DFT results

Q: What does HSEsol give for Pb$_3$ZnSe$_3$Te (space group R3m, rhombohedral) (at the lattice parameters of Pb$_3$CdSe$_3$Te)?
A: The calculated bandgap energy is 0.77 eV.

Task: estimate the HISS result for Hf$_2$RhAu$_3$ (space group P4mm, tetragonal) (ε_[110] = +0.5%, uniaxial).
Answer: calculated bandgap energy 0.00 eV

Q: What does HSE12s give for Al$_4$GaP$_4$As (space group Imm2, orthorhombic)?
A: The calculated bandgap energy is 2.17 eV.

Q: What does r²SCAN give for SnGeO$_4$ (space group Cmmm, orthorhombic)?
A: The calculated bandgap energy is 1.77 eV.

Q: What does SCAN+rVV10 give for Be2Si2BiSb3 (space group C2)?
A: The calculated bandgap energy is 0.47 eV.

In the lab, FeSe2 (Pnnm) at ambient pressure shows a band gap of 0.9 eV.
Task: estimate the GGA-PBEsol result for marcasite-type iron diselenide (pressure: 2 GPa).
Answer: calculated bandgap energy 0.33 eV

As measured, unstrained CuInS2 (I-42d) has a band gap of 1.56 eV (powder, optical transmission).
Task: estimate the GGA-PBEsol result for copper indium sulfide (space group I$\bar{4}$2d, tetragonal) (at the lattice parameters of CuInSe$_2$).
Answer: calculated bandgap energy 0.00 eV

Q: What does SCAN give for AgIn (space group Pmma, orthorhombic)?
A: The calculated bandgap energy is 0.00 eV.